DFT-r2SCAN run on orthorhombic gallium aluminum arsenide GaAl2As3(010) surface in Cmc21, No. 36, 10.4 Å thick layer finished: calculated lowest direct bandgap = 1.793 eV
DFT-PBEsol run on MgZn2P2 in P-3m1, (11-20) surface, 9.8 Å film finished: calculated lowest direct bandgap = 0.694 eV
DFT-PBEsol run on orthorhombic francium silver sulfide FrAgS(010) surface in Cmcm, No. 63, 13.7 Å thick layer finished: calculated lowest direct bandgap = 1.450 eV
DFT-PBEsol run on La2NSeF in C2/m, (110) surface, 15.1 Å film finished: calculated lowest direct bandgap = 2.160 eV
DFT-PBEsol run on hexagonal barium thallium antimonide BaTlSb(11-20) surface in P63mc, No. 186, 9.7 Å thick layer finished: calculated lowest direct bandgap = 0.819 eV
HISS+SOC run on hexagonal strontium copper phosphide SrCuP(11-20) surface in P-6m2, No. 187, 10.1 Å thick layer finished: calculated lowest direct bandgap = 0.991 eV
PBEsol+D3(BJ) run on orthorhombic Al1 Ga2 N2 P1(100) surface in Imm2, No. 44, 8.5 Å thick layer finished: calculated lowest direct bandgap = 1.718 eV
DFT-HSE06 run on tetragonal scheelite LuNbO4 finished: calculated lowest direct bandgap = 5.576 eV
HISS run on tetragonal ordered In0.2Al0.8N(100) surface in I-4, No. 82, 7.1 Å thick layer finished: calculated lowest direct bandgap = 2.509 eV; vs measured: In0.2Al0.8N (alloy, P63mc): band gap 4.44 eV (film, in the basal plane, 300 K, spectroscopic ellipsometry)
HSE06+D3 run on orthorhombic F1 Ga1 S1 in Pnnm, No. 58, 2D sheet, layer count 1 finished: calculated lowest direct bandgap = 5.102 eV
DFT-HSE06 run on rhombohedral ordered Sn0.2Ge0.8Se0.8Te0.2(11-20) surface in R3m, No. 160, 6.0 Å thick layer finished: calculated lowest direct bandgap = 1.326 eV
HISS run on orthorhombic lanthanum iodide LaI3 in Cmcm, No. 63, 2D sheet, 3L finished: calculated lowest direct bandgap = 3.068 eV
TASK run on rhombohedral H1 N1 Sr2 in R-3m, No. 166 finished: calculated lowest direct bandgap = 3.182 eV
DFT-r2SCAN run on rhombohedral ordered CdS0.5Te0.5(11-20) surface in R3m, No. 160, 8.7 Å thick layer finished: calculated lowest direct bandgap = 1.817 eV
HISS+SOC run on MoTe2 in P-6m2, sheet, 2 layers finished: calculated lowest direct bandgap = 1.211 eV, orientationally averaged effective hole mass (harmonic average) = 0.416 mₑ; vs measured: bulk MoTe2 (P63/mmc): smallest direct gap 1.06 eV (spectroscopic ellipsometry)
DFT-HSE06 run on orthorhombic cesium gallium hydride CsGaH4(100) surface in Pnma, No. 62, 9.9 Å thick layer (remark: doubtful: the cells may differ in a second way, such as a distortion that only some of them made, so their differences needn't come from the stated change) finished: calculated lowest direct bandgap = 5.790 eV
r²SCAN+rVV10 run on trigonal As2 O6 Ra1 in P-31m, No. 162 finished: calculated lowest direct bandgap = 4.366 eV
r²SCAN+D3(BJ)-ATM run on Ga2Al3N5 in C2/m finished: calculated lowest direct bandgap = 3.504 eV; vs measured: Al0.6Ga0.4N (alloy, wurtzite, P63mc): band gap 4.72 eV (film, 295 K, optical transmission)
optB88-vdW run on monoclinic titanium platinum selenide TiPtSe4 in C2/m, No. 12 finished: calculated lowest direct bandgap = 0.423 eV
r²SCAN+D3(BJ)-ATM run on monoclinic yttrium silver sulfide YAgS2(100) surface in C2, No. 5, 10.0 Å thick layer finished: calculated lowest direct bandgap = 2.198 eV
DFT-PBEsol run on Rb2NaRhBr6 in P-3m1, (10-10) surface, 12.7 Å film finished: calculated lowest direct bandgap = 1.596 eV
r²SCAN-L run on hexagonal indium selenide In2Se(0001) surface in P63/mmc, No. 194, 5.6 Å thick layer finished: calculated lowest direct bandgap = 1.310 eV
DFT-HSE06 run on monoclinic lithium gold sulfide LiAuS2 in C2/m, No. 12 finished: calculated lowest direct bandgap = 1.841 eV
DFT-HSE06 run on tetragonal magnesium sulfide MgS(101) surface in P42/mnm, No. 136, 10.5 Å thick layer finished: calculated lowest direct bandgap = 4.164 eV